Computed values

When As2Mn3O2Sr2(100) surface in I4/mmm (film thickness 3.9 Å) is calculated with vdW-DF (remark: doubtful: it includes the strain energy of another functional's geometry), the surface energy is 0.98 J/m2.
When the point defect V(Rb)^{×} in F6KPdRb2 in I4/m (30 atoms per supercell, pure elements as reference) is calculated with optB88-vdW (remark: doubtful: it includes the strain energy of another functional's geometry), the formation energy is 4.31 eV.
When the point defect Rh(Ni)^{×} in HfIrNiRh in Pmmm (32 atoms per supercell, pure elements as reference) is calculated with MACE-MPA-0 (machine-learned potential), the formation energy is -0.19 eV.
We ran r²SCAN on the point defect Al(Ga) (site 3 of 3) in AgGa4Ir3Sr2 in C222 (1 of 12 replaced) and found that its substitution energy is -0.15 eV.
We ran PBEsol on the point defect V(H)^{×} (site 1 of 2) in CaH4O6Se in C2/c (cell size N_atoms = 24) and found that its theoretical gap between filled and empty levels is 1.076 eV.
We ran r²SCAN on the point defect Pt(Ru) in BaIn3Ru in R-3m (1 of 7 replaced) and found that its lattice constant a is 7.342 Å, its lattice constant c is 8.989 Å, its mean distance from the doped site to its 6 nearest neighbours is 2.626 Å and its change in volume per atom is 0.303 %.
When the point defect V(H)^{×} in perovskite H3LiNi (40 atoms per supercell, pure elements as reference) is calculated with LDA (remark: doubtful: it includes the strain energy of another functional's geometry), the formation energy is 0.98 eV.
When hexagonal Be3N2(10-10) surface (film thickness 9.8 Å) is calculated with LDA, the theoretical smallest direct gap is 3.493 eV. In the lab, Be3N2 (Ia-3) shows a band gap of 3.8 eV (film, ellipsometry).
When Cu substituting for Zn in Ni3ZnC in Pm-3m (1 in 8) is calculated with HSE06 (remark: doubtful: it includes the strain energy of another functional's geometry), the substitution energy is 0.82 eV.
When FeMnTi2(110) surface in Fm-3m (film thickness 4.1 Å) is calculated with rev-vdW-DF2+SOC (remark: doubtful), the work function is 4.42 eV.
We ran PBEsol on the point defect Bi(Te) (next to 1 Cd and 3 Zn) in Cd3S3Te4Zn4 in R3m (1 of 12 replaced) (remark: doubtful: it relaxed to a cell whose proportions differ from the given one's by over 8%) and found that its net spin moment of the cell is 0.241 μB and its largest spin moment on one atom is 0.043 μB.
When the point defect Te(Sb) in Cs2SbTl in Imm2 (1 of 9 replaced) is calculated with r²SCAN, the theoretical widest gap near the Fermi level is 0.287 eV and the theoretical gap between filled and empty levels is 0.000 eV.
We ran N12 on a neutral Ir vacancy in Ca5Ir2Bi in Fmmm (32-atom cell) and found that its density of states within about 0.4 eV of the Fermi level is 0.490 states/eV per atom.
We ran LAK on the point defect V(Yb)^{×} in GeMgYb in Pnma (cell size N_atoms = 24) and found that its density of states within about 0.4 eV of the Fermi level is 0.343 states/eV per atom.
We ran mBEEF on ordered In0.6Al0.4As0.2Sb0.8(100) surface in C2 (film thickness 19.8 Å) and found that its ionization energy is 5.04 eV.
When the point defect La(i)^{×} in La10O3Sn4 in I4/mmm (34 atoms per supercell, pure elements as reference) is calculated with TM (remark: doubtful: it includes the strain energy of another functional's geometry), the formation energy is 0.17 eV.